Computed values

CdAlSbTe in No. 29 | r2SCAN+rVV10 | volume 31.6 Å³/atom
Rb2MgSiTe4 in No. 121 | DFT-HSE06 | computed band gap 2.14 eV
ScHf15Ti16Al16 in P-3m1 | DFT-r2SCAN | density 7.47 g/cm³ | energy above competing phases 24 meV/atom | cohesive energy 5.17 eV/atom | states at Fermi level 0.84 per eV per atom
CoNi7Si8 in P-1, (01-2) surface, no spin | DFT-PBEsol | work function 4.66 eV
PrSi(211) surface in No. 62 | DFT-r2SCAN | surface energy 1.05 J/m2
ZrCoSn in No. 189 | DFT-r2SCAN | shear modulus 78 GPa | Young's modulus 197 GPa
SrRuO3(210) surface in No. 62 | DFT-r2SCAN | surface energy 1.46 J/m2
Cu2InBS4 in No. 82 | r2SCANh | computed least direct gap 2.35 eV | density 4.53 g/cm³ | energy above competing phases 26 meV/atom
AuPO4 in No. 15 | derived from HSE06, and from the study of doping limits (r2SCAN, against HSE06's band edges) | span between the two doping limits 3.86 eV
HfNb3N6 in P21/m | DFT-r2SCAN | volume 10.9 Å³/atom
Ru3Pd in No. 225 | DFT-r2SCAN | formation energy 0.53 eV/atom
h-YInO3 | HSE06 (on a learned potential's structures, which DFT didn't relax again where its forces were small, with any size correction from that potential's own relaxations, and in HSE06's lattice) | migration barrier for interstitial Cu along the easiest path, by HSE06 0.739 eV
FeCo4Ni4 in No. 139, neutral V_Co | DFT-r2SCAN | change of the net moment by a vacancy -1.28 μB
ScNiCu2 in No. 139 | DFT-r2SCAN | mean energy of a set of vacancies 1.27 eV
La2ZnSnBi3 in No. 115 | r2SCAN+rVV10 | density 8.64 g/cm³ | energy above competing phases 47 meV/atom | cohesive energy 3.73 eV/atom | states at Fermi level 0.40 per eV per atom
Na2GeS3 in No. 14 | DFT-HSE06 | computed band gap 3.68 eV
Ca3CdO4 in No. 65 | DFT-r2SCAN | density 4.55 g/cm³ | energy above competing phases 1 meV/atom | cohesive energy 5.07 eV/atom
BaAc5Te8 in No. 82 | r2SCAN+rVV10 (remark: 66% if the elements aren't told apart) | share of the equilibrium shape on its main form of face 30 %
Rb2KGdI6 in No. 5 | r2SCAN+rVV10 | volume 48.9 Å³/atom
AgAlSnSe4 in I-4, elements: metals | r2SCAN+rVV10 | energy of the cheapest swap of two unlike atoms 0.21 eV
ZrNbGe in No. 62 | DFT-r2SCAN | density 7.64 g/cm³ | energy above competing phases 14 meV/atom | cohesive energy 6.10 eV/atom | states at Fermi level 0.51 per eV per atom
rutile GeO2 | DFT-HSE06 | computed least direct gap 3.74 eV; vs measured: band gap 4.68 eV (rutile, 10 K, optical absorption)
MnGe2O6 in No. 136 | r2SCAN+U | elongation of the equilibrium shape 1.66 | flatness of the equilibrium shape 1 | mean surface energy of the equilibrium shape 1.39 J/m² | formation energy of a 5 nm particle -1.784 eV per atom | sphericity of the equilibrium shape 0.91
MgZnSn2As4 in No. 82, Ge_As | r2SCAN+rVV10, against HSE06's band edges | defect's deepest level, from the nearer band edge 0.30 eV | defect's acceptor level, above the valence-band top 0.30 eV | defect's classical barrier to capture 0.65 eV | peak energy of the acceptor's emission 0.56 eV
Rh3Ir(211) surface in No. 221 | DFT-r2SCAN | work function 4.99 eV
Nb5In2 in No. 139 | r2SCAN+rVV10 | net magnetic moment 0.00 μB/atom
As2TeSe2(101) surface in No. 12 | r2SCAN+rVV10 | surface energy 0.24 J/m2
In5Bi3(211) surface in No. 140 | r2SCAN+rVV10 | surface energy 0.51 J/m2
InGaAsP in No. 160 | DFT-HSE06 | computed least direct gap 0.66 eV
alpha-Sm2S3 in Pnma | DFT-r2SCAN | formation energy -2.40 eV/atom; vs measured: Sm2S3 (phase not stated): formation enthalpy -1058 kJ/mol (298.15 K)
Nd3Si2S8Br in No. 15 | the study of doping limits (r2SCAN, against HSE06's band edges) | n-type doping limit below the conduction-band bottom 0.77 eV | p-type doping limit above the valence-band top 0.72 eV
ScNiB2 in No. 62 | DFT-r2SCAN | elongation of the equilibrium shape 1.03 | flatness of the equilibrium shape 1.123 | share of the equilibrium shape on its main form of face 29 % | mean surface energy of the equilibrium shape 2.28 J/m² | formation energy of a 5 nm particle -0.509 eV per atom | sphericity of the equilibrium shape 0.94